DFT results

Within PBE, magnesium cadmium zinc sulfide (MgCd2Zn2S5) [No. 160] (P = 4 GPa) is found to have a static dielectric constant κ of 8.5.
Within r2SCAN+D3(BJ)-ATM, potassium tantalum oxide (K3TaO8) [No. 121] (-0.75% isotropic strain within the (001) plane) is found to have a static dielectric constant κ of 9.5.
ordered Hf0.5Zr0.5S2 [No. 164] (-1.6% uniaxial deformation along [1-100]) was studied in PBE+D3(BJ), where its static dielectric constant κ equals 34.3.
HfSiN2O [No. 4] (at the lattice parameters of GeSiN2O) was studied in PBE, where its static dielectric constant κ equals 8.1.
Within r2SCAN, cesium hexafluorogermanate [No. 225] (at the lattice parameters of Cs2SiF6) is found to have a static dielectric constant κ of 4.7.
ideal beta-cristobalite germanium dioxide (at the lattice parameters of TiO2) was studied in PBEsol (remark: doubtful), where its static dielectric constant κ equals 6.5. In the lab, unstrained GeO2 (P42/mnm) shows a static permittivity of 14.5 (single crystal, in the basal plane, infrared reflectance).
Within r2SCAN, Mg6Se5Te [No. 156] is found to have a static dielectric constant κ of 6.9.
rock-salt barium sulfide [No. 225] (+1% isotropic strain within the (001) plane) was studied in PBEsol, where its static dielectric constant κ equals 15.0. In experiments on unstrained BaS (Fm-3m), the static permittivity is 11.3.
Within PBEsol, ScSi2TaO8 [No. 119] is found to have a static dielectric constant κ of 13.5.
ordered Sc0.5In0.5N [No. 156] (-3% (0001) biaxial strain, out-of-plane dimension fixed) was studied in PBEsol, where its static dielectric constant κ equals 11.8.
Within LDA, magnesium titanate [No. 99] (at the lattice parameters of MgHfO3) is found to have a static dielectric constant κ of 15.6. Experiment gives unstrained MgTiO3 (R-3) a static permittivity of 16.
K2CdSe2O6 [No. 166] was studied in PBEsol, where its static dielectric constant κ equals 9.9.
Within PBE, B1 magnesium sulfide (+3% (001) biaxial strain, out-of-plane dimension fixed) is found to have a static dielectric constant κ of 23.1. Measurements on unstrained MgS (rock salt, Fm-3m) find a static permittivity of 11.
Li2PNO2 [No. 36] (+3% (010) biaxial strain, out-of-plane dimension fixed) was studied in PBEsol, where its static dielectric constant κ equals 7.2.
Within r2SCAN+D4, BP [P63mc] (at 10 GPa) is found to have a static dielectric constant κ of 8.9. In the lab, BP (phase not stated) at ambient pressure shows a static permittivity of 11 (zero frequency).
Within PBEsol, ordered Sn0.2Si0.8C [No. 44] (remark: doubtful) is found to have a static dielectric constant κ of 11.3.
LiOH [R3m] (-4.5% uniaxial strain along [0001], other dimensions held) was studied in PBEsol, where its static dielectric constant κ equals 8.0.
Within PBEsol, PbSi5N8 [No. 166] (+4.5% (0001) biaxial strain, out-of-plane dimension fixed) (remark: doubtful) is found to have a static dielectric constant κ of 19.5.
macedonite (lead titanate) was studied in PBEsol (remark: doubtful), where its static dielectric constant κ equals 77.9. As measured, it has a static permittivity of 200 (ceramic, approximate).
Within PBEsol, ordered AlP0.25As0.75 [No. 160] (-3% isotropic strain within the (0001) plane) is found to have a static dielectric constant κ of 11.0.
wurtzite zinc sulfide [No. 186] (+1% uniaxial deformation along [0001]) was studied in PBE, where its static dielectric constant κ equals 9.3. Measurements on unstrained ZnS (phase not stated) find a static permittivity of 8.7 (polycrystal, 298 K, DC).
Li3N [P6/mmm] (-1% biaxial strain in the (0001) plane) was studied in PBEsol (remark: doubtful), where its static dielectric constant κ equals 10.7. As measured, unstrained Li3N (P6/mmm) has a static permittivity of 6 (along c, infrared reflectivity).
Within PBEsol, orthorhombic magnesium silicon nitride is found to have a static dielectric constant κ of 8.8. As measured, MgSiN2 (Pna21) has a static permittivity of 10 (powder).
titanium orthosilicate [No. 216] was studied in PBE, where its static dielectric constant κ equals 5.0. In experiments on Ti0.5Si0.5O2 (alloy), the static permittivity is 23 (sol-gel film calcined at 600 C, 0.5 kHz to 13 MHz, approximate).